Computed values

Q: What does r2SCAN give for YScIn2N4 in Cm, No. 8?
A: The electron band mass is 0.18 m_0.

Q: What does LDA give for KNaBr2 in P-3m1, No. 164 (in the KAgBr2 lattice)?
A: The electron band mass is 0.32 m_0.

Task: estimate the r2SCAN+D3(BJ) result for PbHg2I6 in R3m, No. 160.
Answer: electron band mass 0.50 m_0

As measured, unstrained SrTiO3 (I4/mcm) has an electron mass of 1.5 m_e (single crystal, quantum oscillations).
Task: estimate the PBEsol result for tetragonal SrTiO3 in I4/mcm, No. 140 (uniaxial [001] strain of +1.5%).
Answer: electron band mass 0.62 m_0